Computed values

YScO3 (Pnma, no. 62), +1.5% (001) biaxial strain; MACE-MPA-0 (machine-learned potential); volume: 12.8 Å³/atom
TiSi5C5Sn (Pm, no. 6); DFT (PBEsol); mean distance from the Ti site to its 4 nearest neighbours: 2.343 Å
L12-ordered Fe3Pd; DFT (LDA) (remark: doubtful); volume: 11.3 Å³/atom; vs experiment: volume 13.91 Å³/atom (diffraction)
Sc2YAl2N5 (C2/m, no. 12); PET-MAD-S 1.6+D3(BJ) (machine-learned potential); shear modulus (Hill average): 140.1 GPa; Young's modulus (Hill average): 340.4 GPa
SiSn (Fm-3m, no. 225), +0.75% (001) biaxial strain; GFN1-xTB (tight binding) (remark: without LO-TO splitting); highest zone-center phonon frequency: 313 cm-1
vacancy-ordered double perovskite K2PtBr6 (Fm-3m, no. 225); HSE06@PBE; theoretical smallest direct gap: 2.198 eV
GeSi2N4 (R3m, no. 160), under uniaxial strain of -3% in the [0001] direction; GFN1-xTB (tight binding); volume: 9.3 Å³/atom
ScGa2AlN4 (Pm, no. 6); hybrid DFT (HSE06); theoretical smallest direct gap: 3.810 eV
RbRu4O8 (I4/m); DFT (PBEsol); lattice constant a: 9.867 Å; lattice constant c: 3.145 Å; density: 6.701 g/cm³; mean distance to the nearest neighbour: 2.025 Å; shortest distance from Ru to its first shell of neighbours: 1.918 Å; longest distance from Ru to its first shell of neighbours: 2.037 Å
InGaAsSb (Ima2); optB88-vdW (remark: doubtful: it includes the strain energy of another functional's geometry); formation energy: -0.14 eV/atom
TaNbO5 (Pmm2, no. 25), under uniaxial strain of -3% in the [001] direction; DFT (PBE); longest distance from Ta to its first shell of neighbours: 2.236 Å; mean transverse strain: 0.456 %
TaNbO4 (Cmmm, no. 65); DFT (PBE); volume: 12.0 Å³/atom
Gd2Pt6Al2P (Amm2, no. 38); PBE+U; lattice constant a: 3.954 Å; lattice constant b: 17.91 Å; lattice constant c: 5.552 Å
NiAg9 (P-6m2, no. 187); DFT (PBEsol); density of states within about 0.2 eV of the Fermi level: 0.428 states/eV per atom; spin polarisation near the Fermi level: -13.31 %; largest spin moment on one atom: 0.230 μB
Ni3Cu3Sn2 (Pm, no. 6), +3% equibiaxial strain in (001), other strain components zero; DFT (PBE); mean distance to the nearest neighbour: 2.634 Å; shortest distance from Sn to its first shell of neighbours: 2.681 Å; longest distance from Sn to its first shell of neighbours: 2.881 Å
TaVMoC2 (R3m, no. 160), under uniaxial strain of +1.5% in the [1-100] direction; PET-OMat-S (machine-learned potential); volume: 11.6 Å³/atom
TaNbP2 (Pc, no. 7), ordered Pc structure with 75% unlike-atom pairs; DFT (LDA); theoretical band gap: 0.00 eV
WMo4 (Fmmm, no. 69), +2% equibiaxial strain in (001), other strain components zero; DFT (PBE); theoretical band gap: 0.00 eV
AsAlO3 (R3m, no. 160); DFT (PBE); elastic Debye temperature: 470.6 K
Pb3Si3N8 (R3, no. 146); PBE+D3 (remark: doubtful: the gap is so narrow that the bands may be inverted); hole mass (harmonic mean over directions): 1.472 m_e
Pd2PtNi5 (Cmmm, no. 65); DFT (PBE); density of states within about 0.2 eV of the Fermi level: 1.537 states/eV per atom; spin polarisation near the Fermi level: -72.78 %; largest spin moment on one atom: 0.787 μB
Ga4TeSe3 (P3m1), +1% biaxial strain in the (0001) plane, other dimensions held; PBE+D3; mean electron effective mass: 0.08 m_e
TiN (P-6m2, no. 187); PET-OMat-S (machine-learned potential); volume: 9.9 Å³/atom; vs experiment: TiN (Fm-3m): volume 9.49 Å³/atom (diffraction)
Pb7S6Se (R3m, no. 160); SevenNet-l3i5 (machine-learned potential) (remark: without LO-TO splitting); highest zone-center phonon frequency: 225 cm-1
zinc-blende SiGe; DFT (LDA); shear modulus (Hill average): 62.49 GPa; Young's modulus (Hill average): 150.9 GPa; energy relative to the P-3m1 structure: -5.51 meV/atom
LiInW2O8 (C2/c, no. 15); DFT (PBEsol); lattice constant a: 9.596 Å; lattice constant b: 11.65 Å; lattice constant c: 4.959 Å; density: 7.401 g/cm³; mean distance to the nearest neighbour: 1.888 Å; β of the conventional cell: 91.06 °; vs experiment: a = 9.581, b = 11.591, c = 4.957 Å (293 K, powder X-ray diffraction, on the paper's own axes), density 7.31 g/cm³ (single crystal)
Cd3HgS4 (P3m1, no. 156), under uniaxial strain of +1% in the [11-20] direction; PBE0@PBE; theoretical smallest direct gap: 2.152 eV
diamond-cubic Ge (Fd-3m); Tersoff (force field); shear modulus (Hill average): 58.05 GPa; Young's modulus (Hill average): 138.7 GPa; energy relative to the P63/mmc structure: 0.00 meV/atom; Poisson's ratio (Hill average): 0.195; Vickers hardness (empirical estimate): 8.765 GPa; longitudinal speed of sound in a polycrystal: 5.361 km/s; vs experiment: shear modulus 54.6 GPa, Young's modulus 130 GPa, Poisson's ratio 0.207 (isotropic average of measured elastic constants), microindentation hardness 7.644 GPa, longitudinal speed of sound 5400 m/s
Ti2ZrMoSi4 (Pm), -2% uniaxial strain along [001]; DFT (PBE); lattice constant c: 6.443 Å; mean distance to the nearest neighbour: 2.509 Å; shortest distance from Zr to its first shell of neighbours: 2.619 Å; longest distance from Zr to its first shell of neighbours: 2.821 Å
TiO2 (P4_2/nmc, no. 137), cell parameters taken from HfO2; hybrid DFT (HSE06); theoretical smallest direct gap: 3.604 eV; vs experiment: unstrained TiO2 (anatase, I41/amd): smallest direct gap 3.5 eV
GeS2 (P4_2/nmc, no. 137), -4.5% equibiaxial strain in (001), other strain components zero; HSE06@PBE; theoretical smallest direct gap: 2.753 eV
Mg6ZnO7 (C2/m), +1% biaxial strain in the (100) plane; DFT (PBE); theoretical band gap: 3.69 eV